Computed values

A sheet of hafnium disulfide (space group P6₃/mmc) (4-layer slab) was studied in DFT (PBEsol), where its electron affinity equals 6.22 eV. A sheet of In₂ClBr (space group Amm2) (1L) was studied in rev-vdW-DF2 (remark: doubtful), where its electron affinity equals 2.70 eV. the InGaAlN₃ (001) surface (space group P2₁) (thickness t = 9.8 Å) was studied in PBEsol+D3(BJ), where its electron affinity equals 4.49 eV. the zinc-blende gallium nitride (110) surface (space group F4̄3m) (thickness t = 6.4 Å) was studied in PBE0@PBE, where its electron affinity equals 3.50 eV. As measured, GaN (P63mc) has an electron affinity of 4.1 eV. Within HSE06@PBE, a sheet of gamma-InSe (space group R3m) (2 layers) is found to have an electron affinity of 4.38 eV. As measured, InSe (layered, R3m) has an electron affinity of 4.45 eV (few layers). the YAlN₂ (112̄0) surface (space group P3m1) (thickness t = 8.6 Å) was studied in DFT (PBE), where its electron affinity equals 1.90 eV. Within DFT (LDA), a sheet of 3R-molybdenum disulfide (space group R3m) (3-layer slab) (remark: doubtful) is found to have an electron affinity of 4.46 eV. As measured, MoS2 (P63/mmc) has an electron affinity of 4 eV. A sheet of In₂GaSe₃ was studied in HSE06@PBE, where its electron affinity equals 3.92 eV. Within DFT (r2SCAN), the Si₄C₃Ge (010) surface (space group Cm) (thickness t = 6.4 Å) is found to have an electron affinity of 4.25 eV. Within PBE+D3, the Hg₂PBr (112̄0) surface (space group R3m) (thickness t = 8.7 Å) is found to have an electron affinity of 4.09 eV. the γ-TaNO (100) surface (thickness t = 6.2 Å) was studied in DFT (PBEsol), where its electron affinity equals 5.04 eV. Within vdW-DF, a sheet of Mo₂S₃Se (space group Cm) (2-layer slab) (remark: doubtful) is found to have an electron affinity of 4.13 eV. Within PBE+U+D3(BJ), the Cu₂InAlO₄ (112̄0) surface (space group P3̄m1) (thickness t = 7.8 Å) is found to have an electron affinity of 4.27 eV. Within DFT (PBEsol), a neutral O vacancy (site 1 of 5) in a sheet of Nb2O5 (28-atom cell) is found to have an electron affinity of 6.47 eV. The (11-20) surface of wurtzite InSb (space group P63mc) (9.2 Å film) was studied in DFT (r2SCAN), where its electron affinity equals 3.70 eV. In the lab, InSb (cubic, F-43m) shows an electron affinity of 4.59 eV. A sheet of AgP₂VSe₆ (space group C2) (1L) was studied in r2SCAN+D3(BJ) (remark: doubtful: the cells may differ in a second way, such as a distortion that only some of them made, so their differences needn't come from the stated change), where its electron affinity equals 5.11 eV. Within DFT (PBEsol), a (110) film of boron arsenide (around 14 Å in thickness) is found to have an electron affinity of 4.87 eV. Within DFT (LDA), a sheet of CdCl2 (space group R-3m) (1 layer) is found to have an electron affinity of 4.03 eV. Within DFT (LDA), a sheet of SnSSe (space group C2/m) (1L) is found to have an electron affinity of 5.49 eV. Within HSEsol, a sheet of rhombohedral antimony telluride (space group R3̄m) (2-layer slab) is found to have an electron affinity of 4.41 eV. A sheet of beta-CdH₂O₂ (2-layer slab) was studied in rev-vdW-DF2, where its electron affinity equals 2.64 eV. Within DFT (PBE), the disilicon dinitride oxide (110) surface (space group Cmc2₁) (thickness t = 9.4 Å) is found to have an electron affinity of 2.88 eV. Within DFT (PBE), a neutral Te-on-S antisite (next to 2 Bi and 4 Sc) in a sheet of ScBiSSeTe (calculated in a cell of 20 atoms) (remark: doubtful) is found to have an electron affinity of 4.82 eV. A sheet of WMoS₂Se₂ (+2.25% in-plane biaxial strain) was studied in hybrid DFT (HSE06), where its electron affinity equals 4.06 eV. the w-boron nitride (112̄0) surface (thickness t = 3.8 Å) was studied in DFT (LDA), where its electron affinity equals 4.43 eV. In experiments on BN (cubic, F-43m), the electron affinity is -0.3 eV. Within PBE+D3(BJ), the (11-20) surface of Cd3SSeTe (space group P3m1) (8.8 Å film) is found to have an electron affinity of 4.21 eV. Within HSE06@PBE, the Al₂InGaO₆ (101̄0) surface (space group P3̄m1) (thickness t = 5.4 Å) is found to have an electron affinity of 4.04 eV. the NbRuSb half-Heusler (110) surface (thickness t = 8.7 Å) was studied in DFT (PBE), where its electron affinity equals 4.09 eV. Within r2SCAN+rVV10, a sheet of lead iodide (space group P6₃mc) (4-layer slab) is found to have an electron affinity of 3.77 eV. Within DFT (PBE), the Zn₄S₃Se (010) surface (space group Cm) (thickness t = 3.9 Å) is found to have an electron affinity of 3.35 eV. Within HSE06@PBE, the (11-20) surface of CsKBr2 (space group P-3m1) (9.4 Å film) is found to have an electron affinity of 1.45 eV. Within DFT (PBE), the (110) surface of ZrNF (space group F-43m) (7.3 Å film) is found to have an electron affinity of 1.97 eV.